- rhombohedral HgO3Pb (11-20) [#148], 11.6 Å thick: HSE06 hybrid DFT calculated band gap 0.95 eV
- tetragonal Au2HoSi2 [#139]: PBEsol+SOC calculated band gap 0.00 eV
- orthorhombic HgLaPd2Rh2 [#44]: LDA (VWN) calculated band gap 0.00 eV
- AsSn3Te2, (110)-oriented slab, about 12 Å thick, orientation given in the ordered crystal's axes, with hafnium in place of the outermost tin: HSE06 hybrid DFT calculated band gap 0.20 eV
- hexagonal AsAuC2Ta4 [#187]: HISS calculated band gap 0.00 eV
- orthorhombic Hf2MgNi6Ti3 [#71]: DFT (PBEsol) calculated band gap 0.00 eV
- orthorhombic Bi2Ca2SSr2 [#69]: HSE06 hybrid DFT calculated band gap 1.20 eV
- cubic Al3V2 [#213]: OFR2 calculated band gap 0.00 eV
- monoclinic N6Y5Zr (010) [#12], 15.3 Å thick: TASK calculated band gap 0.00 eV
- tetragonal AuBr4Cs5 (001) [#139], 18.0 Å thick: HSE06 hybrid DFT calculated band gap 3.30 eV
- cubic AsCrMnRu [#216]: DFT (PBEsol) (remark: doubtful) calculated band gap 0.00 eV
- orthorhombic In4IrLa [#51]: DFT (PBEsol) calculated band gap 0.00 eV
- Y2Pd2Ga [P4/mbm], (100) surface, 11.2 Å film: HISS calculated band gap 0.00 eV
- trigonal AlCuPt [#164]: rev-vdW-DF2 calculated band gap 0.00 eV
- hexagonal AsCo2Te2 [#194], two-dimensional structure, N = 3 layers: rVV10 calculated band gap 0.00 eV
- CsTlF2 [C2/m]: HSE06 hybrid DFT calculated band gap 4.79 eV
- hexagonal BCaSi (11-20) [#187], 10.6 Å thick: HISS calculated band gap 0.00 eV
- RuIrCo3, (010) film, about 7 Å thick (on the ordered crystal's own axes), with Mn for the outermost Co: HSE06 hybrid DFT calculated band gap 0.00 eV
- monoclinic AlAs2Ga5P4 (010) [#8], 5.8 Å thick: r2SCAN meta-GGA calculated band gap 0.69 eV
- orthorhombic GeNSc4Sn [#63]: HSE06 hybrid DFT calculated band gap 0.00 eV
- monoclinic CN2Na2 (010) [#12], 9.9 Å thick: N12 calculated band gap 2.63 eV
- monoclinic AgAlTe2 [#14]: HSE12 calculated band gap 2.26 eV [experimental value: AgAlTe2 (chalcopyrite, I-42d): band gap 2.27 eV (300 K)]
- orthorhombic GeHf2NbSi2Zr3 [#38]: AM05 calculated band gap 0.00 eV
- Ruddlesden-Popper Sr2TiO4 [I4/mmm], (100) surface, 3.9 Å film: HISS calculated band gap 4.63 eV [experimental value: bulk Sr2TiO4 (I4/mmm): band gap 3.52 eV (powder, 295 K, diffuse reflectance)]